DFT results

Cd$_2$Zn$_8$S$_8$TeSe (No. 6)
functional: Stillinger-Weber (force field)
G$_{Hill}$: 35.66 GPa
Young's modulus (Voigt–Reuss–Hill average): 93.96 GPa
maximum zone-centre vibrational frequency of the computational cell: 452.8 cm⁻¹
E$_{mix}$ (ref. CdZn$_4$S$_4$Te and CdZn$_4$S$_4$Se, both R3m): 0.731 meV/atom

Ga$_3$AlN$_2$P$_2$ (No. 8)
functional: DFT (PBEsol)
G$_{Hill}$: 67.19 GPa
Young's modulus (Voigt–Reuss–Hill average): 169.9 GPa
isotropic Poisson ratio (VRH): 0.264
empirical-model Hv: 10.14 GPa
aggregate compressional wave velocity V$_P$: 6.868 km/s

Ag$_3$Pd (No. 221)
functional: EAM (force field)
G$_{Hill}$: 36.65 GPa
Young's modulus (Voigt–Reuss–Hill average): 99.15 GPa
mixing energy relative to Ag and Pd in the Fm$\bar{3}$m structure: 60.54 meV/atom
isotropic Poisson ratio (VRH): 0.352
aggregate compressional wave velocity V$_P$: 3.837 km/s
isotropic aggregate V$_S$: 1.832 km/s

Ba$_3$Zn$_3$AsPTeO$_{14}$ (No. 143)
functional: MACE-MPA-0 (machine-learned potential)
G$_{Hill}$: 31.00 GPa
Young's modulus (Voigt–Reuss–Hill average): 81.76 GPa
maximum zone-centre vibrational frequency of the computational cell: 1002 cm⁻¹
E$_{mix}$ (ref. Ba$_3$Zn$_3$P$_2$TeO$_{14}$ and Ba$_3$Zn$_3$As$_2$TeO$_{14}$, both P321): 0.719 meV/atom
isotropic Poisson ratio (VRH): 0.319
aggregate compressional wave velocity V$_P$: 4.825 km/s

AlGa$_5$P$_2$As$_4$ (No. 1)
functional: PET-OMat-S (machine-learned potential)
G$_{Hill}$: 41.32 GPa
Young's modulus (Voigt–Reuss–Hill average): 102.3 GPa
maximum zone-centre vibrational frequency of the computational cell: 403.9 cm⁻¹
E$_{mix}$ (ref. Ga$_3$PAs$_2$ and Al$_3$PAs$_2$, both Imm2): 1.502 meV/atom
isotropic Poisson ratio (VRH): 0.238
empirical-model Hv: 6.239 GPa

GaAlB$_4$As$_6$ (No. 8)
functional: PET-OMat-S (machine-learned potential)
G$_{Hill}$: 71.41 GPa
Young's modulus (Voigt–Reuss–Hill average): 173.0 GPa
maximum zone-centre vibrational frequency of the computational cell: 648.6 cm⁻¹
E$_{mix}$ (ref. GaAl$_5$As$_6$ and GaB$_5$As$_6$, both Cm): 57.13 meV/atom

Al$_4$AsSb$_3$ (No. 215)
functional: PET-OMat-S (machine-learned potential)
G$_{Hill}$: 30.34 GPa
Young's modulus (Voigt–Reuss–Hill average): 76.15 GPa
c$_{11}$: 79.65 GPa
c$_{12}$: 37.89 GPa
c$_{44}$: 38.97 GPa
maximum zone-centre vibrational frequency of the computational cell: 341.2 cm⁻¹

CoNiSi$_4$ (No. 123)
functional: r2SCAN meta-GGA
G$_{Hill}$: 96.46 GPa
Young's modulus (Voigt–Reuss–Hill average): 247.3 GPa
E$_{mix}$ (ref. NiSi$_2$ and CoSi$_2$, both Fm$\bar{3}$m): -49.91 meV/atom

In$_3$Al$_3$P$_2$As$_4$ (No. 21)
functional: MACE-MPA-0 (machine-learned potential)
G$_{Hill}$: 28.92 GPa
Young's modulus (Voigt–Reuss–Hill average): 76.13 GPa
maximum zone-centre vibrational frequency of the computational cell: 381.7 cm⁻¹
isotropic Poisson ratio (VRH): 0.316
empirical-model Hv: 4.366 GPa
aggregate compressional wave velocity V$_P$: 5.002 km/s

Na$_4$HF$_3$ (No. 221)
functional: r2SCAN+D3(BJ)
G$_{Hill}$: 32.98 GPa
Young's modulus (Voigt–Reuss–Hill average): 80.49 GPa
E$_{mix}$ (ref. NaF and NaH, both Fm$\bar{3}$m): 3.732 meV/atom
isotropic Poisson ratio (VRH): 0.220
aggregate compressional wave velocity V$_P$: 6.016 km/s
isotropic aggregate V$_S$: 3.603 km/s

Ga$_4$Al$_3$InSb$_8$ (No. 156)
functional: MACE-MPA-0 (machine-learned potential)
G$_{Hill}$: 24.58 GPa
Young's modulus (Voigt–Reuss–Hill average): 63.24 GPa
c$_{11}$: 83.38 GPa
c$_{12}$: 37.21 GPa
c$_{13}$: 26.68 GPa
c$_{33}$: 96.25 GPa

Ga$_4$AlSbAs$_4$ (No. 8)
functional: MACE-MPA-0 (machine-learned potential)
G$_{Hill}$: 30.25 GPa
Young's modulus (Voigt–Reuss–Hill average): 77.78 GPa
maximum zone-centre vibrational frequency of the computational cell: 326.3 cm⁻¹
E$_{mix}$ (ref. Ga$_4$AlSb$_5$ and Ga$_4$AlAs$_5$, both Imm2): 10.58 meV/atom
isotropic Poisson ratio (VRH): 0.286
empirical-model Hv: 4.568 GPa

Ca4Te3Se (Pm-3m)
functional: PET-MAD-S 1.6 (machine-learned potential)
G$_{Hill}$: 28.19 GPa
Young's modulus (Voigt–Reuss–Hill average): 69.00 GPa
maximum zone-centre vibrational frequency of the computational cell: 183.4 cm⁻¹
E$_{mix}$ (ref. CaTe and CaSe, both Fm$\bar{3}$m): 30.56 meV/atom
isotropic Poisson ratio (VRH): 0.224
aggregate compressional wave velocity V$_P$: 4.363 km/s

BaNbO$_3$ (No. 194)
functional: MACE-MPA-0 (machine-learned potential)
G$_{Hill}$: 57.02 GPa
Young's modulus (Voigt–Reuss–Hill average): 149.9 GPa
c$_{11}$: 203.5 GPa
c$_{12}$: 90.57 GPa
c$_{13}$: 98.83 GPa
c$_{33}$: 231.1 GPa

Hf2Zr2S5Se3 (Cm)
functional: PET-OMAD-S+D3(BJ) (machine-learned potential)
G$_{Hill}$: 32.47 GPa
Young's modulus (Voigt–Reuss–Hill average): 78.80 GPa
isotropic Poisson ratio (VRH): 0.213

magnesium germanium nitride (No. 156)
functional: r2SCAN+D3(BJ)
G$_{Hill}$: 79.56 GPa
Young's modulus (Voigt–Reuss–Hill average): 202.5 GPa
c$_{11}$: 276.3 GPa
c$_{12}$: 102.3 GPa
c$_{13}$: 70.21 GPa

K2NiF4-type cesium tetrachlorocadmate
functional: DFT (PBE)
G$_{Hill}$: 7.26 GPa
Young's modulus (Voigt–Reuss–Hill average): 19.01 GPa
c$_{11}$: 30.80 GPa
c$_{12}$: 7.23 GPa
c$_{13}$: 10.72 GPa
c$_{33}$: 30.61 GPa

Ca$_3$Ag$_3$As$_2$P (No. 189)
functional: DFT (PBEsol)
remark: doubtful
G$_{Hill}$: 43.82 GPa
Young's modulus (Voigt–Reuss–Hill average): 109.3 GPa
c$_{11}$: 128.3 GPa
c$_{12}$: 43.55 GPa
c$_{13}$: 44.60 GPa
c$_{33}$: 128.0 GPa

La$_2$InGaO$_6$ (No. 148)
functional: revPBE
remark: doubtful: the cell is unstable against strain in DFT
G$_{Hill}$: 24.26 GPa
Young's modulus (Voigt–Reuss–Hill average): 68.27 GPa
isotropic Poisson ratio (VRH): 0.407
aggregate compressional wave velocity V$_P$: 4.788 km/s
isotropic aggregate V$_S$: 1.896 km/s
Debye temperature derived from elastic moduli: 267.1 K

ZrTaC$_2$ (No. 123)
functional: DFT (PBEsol)
G$_{Hill}$: 208.7 GPa
Young's modulus (Voigt–Reuss–Hill average): 504.7 GPa
isotropic Poisson ratio (VRH): 0.209
aggregate compressional wave velocity V$_P$: 7.356 km/s
isotropic aggregate V$_S$: 4.462 km/s
Debye temperature derived from elastic moduli: 646.1 K

CsCl-type FeTi
functional: EAM (force field)
G$_{Hill}$: 55.60 GPa
Young's modulus (Voigt–Reuss–Hill average): 147.4 GPa
c$_{11}$: 175.2 GPa
c$_{12}$: 124.0 GPa
c$_{44}$: 92.83 GPa
isotropic Poisson ratio (VRH): 0.326
experimental value: C11 310 GPa (B2 (CsCl type), ultrasonic resonance and velocity), C12 86 GPa (B2 (CsCl type), ultrasonic resonance and velocity), C44 74.9 GPa (B2 (CsCl type), ultrasonic resonance and velocity)

germanium
functional: PET-OMAD-S (machine-learned potential)
G$_{Hill}$: 39.44 GPa
Young's modulus (Voigt–Reuss–Hill average): 97.97 GPa
c$_{11}$: 101.6 GPa
c$_{12}$: 44.11 GPa
c$_{44}$: 48.73 GPa
isotropic Poisson ratio (VRH): 0.242
experimental value: shear modulus 53.82 GPa (298 K, quasi-isotropic), Young's modulus 131.9 GPa (298 K), C11 128.35 GPa (single crystal, 298 K), C12 48.26 GPa (diamond, single crystal, 298 K), C44 67.1 GPa (at room temperature, by ultrasonic waves, on a single crystal), Poisson's ratio 0.278 (cubic)

beta-AlCo
functional: EAM (force field)
G$_{Hill}$: 30.31 GPa
Young's modulus (Voigt–Reuss–Hill average): 84.44 GPa
isotropic Poisson ratio (VRH): 0.393
aggregate compressional wave velocity V$_P$: 5.612 km/s
isotropic aggregate V$_S$: 2.357 km/s
Debye temperature derived from elastic moduli: 336.9 K
experimental value: Young's modulus 300 GPa, Debye temperature 630 K (calorimetric, adiabatic low-temperature calorimetry)

AlGaSb$_2$ (No. 115)
functional: PBE+D3(BJ)
G$_{Hill}$: 29.93 GPa
Young's modulus (Voigt–Reuss–Hill average): 75.53 GPa
E$_{mix}$ (ref. GaSb and AlSb, both F$\bar{4}$3m): 3.371 meV/atom
isotropic Poisson ratio (VRH): 0.262
aggregate compressional wave velocity V$_P$: 4.363 km/s
isotropic aggregate V$_S$: 2.478 km/s

CdZn$_2$Te$_2$Se (No. 156)
functional: Stillinger-Weber (force field)
G$_{Hill}$: 23.55 GPa
Young's modulus (Voigt–Reuss–Hill average): 61.87 GPa
c$_{11}$: 83.76 GPa
c$_{12}$: 38.96 GPa
c$_{13}$: 38.54 GPa
c$_{33}$: 100.4 GPa

TiNbCN (C2/m)
functional: PET-MAD-S 1.6 (machine-learned potential)
G$_{Hill}$: 152.5 GPa
Young's modulus (Voigt–Reuss–Hill average): 384.0 GPa
isotropic Poisson ratio (VRH): 0.259
aggregate compressional wave velocity V$_P$: 8.441 km/s
isotropic aggregate V$_S$: 4.813 km/s
Debye temperature derived from elastic moduli: 726.9 K
experimental value: TiNbCN (alloy, Fm-3m): Young's modulus 460 GPa (sound velocity), Poisson's ratio 0.22 (sound velocity)

SnGeO$_4$ (No. 14)
functional: rigid-ion Morse (force field)
G$_{Hill}$: 118.4 GPa
Young's modulus (Voigt–Reuss–Hill average): 307.5 GPa
isotropic Poisson ratio (VRH): 0.299
aggregate compressional wave velocity V$_P$: 7.637 km/s
isotropic aggregate V$_S$: 4.091 km/s
Debye temperature derived from elastic moduli: 631.6 K

Be$_{10}$HfZr (No. 191)
functional: PET-OMAD-S (machine-learned potential)
G$_{Hill}$: 101.2 GPa
Young's modulus (Voigt–Reuss–Hill average): 234.0 GPa
c$_{11}$: 218.7 GPa
c$_{12}$: 85.94 GPa
c$_{13}$: 38.36 GPa
c$_{33}$: 256.6 GPa

Sn$_3$MgO$_4$ (No. 2)
functional: MACE-MPA-0 (machine-learned potential)
G$_{Hill}$: 13.30 GPa
Young's modulus (Voigt–Reuss–Hill average): 35.00 GPa
maximum zone-centre vibrational frequency of the computational cell: 507.7 cm⁻¹
isotropic Poisson ratio (VRH): 0.316
aggregate compressional wave velocity V$_P$: 3.173 km/s
isotropic aggregate V$_S$: 1.645 km/s

PbAlGaO$_4$ (No. 9)
functional: SevenNet-l3i5 (machine-learned potential)
G$_{Hill}$: 32.56 GPa
Young's modulus (Voigt–Reuss–Hill average): 82.72 GPa
maximum zone-centre vibrational frequency of the computational cell: 793.0 cm⁻¹
E$_{mix}$ (ref. PbGa$_2$O$_4$ and PbAl$_2$O$_4$, both Ama2): 6.490 meV/atom
isotropic Poisson ratio (VRH): 0.270
aggregate compressional wave velocity V$_P$: 4.253 km/s

Cd$_2$HgS$_2$Te (No. 156)
functional: PET-MAD-S 1.6 (machine-learned potential)
G$_{Hill}$: 14.90 GPa
Young's modulus (Voigt–Reuss–Hill average): 40.47 GPa
c$_{11}$: 71.88 GPa
c$_{12}$: 36.97 GPa
c$_{13}$: 32.54 GPa
c$_{33}$: 78.93 GPa

Lu6AlGaO12 (R-3)
functional: SevenNet-l3i5 (machine-learned potential)
G$_{Hill}$: 71.99 GPa
Young's modulus (Voigt–Reuss–Hill average): 188.4 GPa
c$_{11}$: 282.5 GPa
c$_{12}$: 104.8 GPa
c$_{13}$: 122.1 GPa
c$_{33}$: 221.1 GPa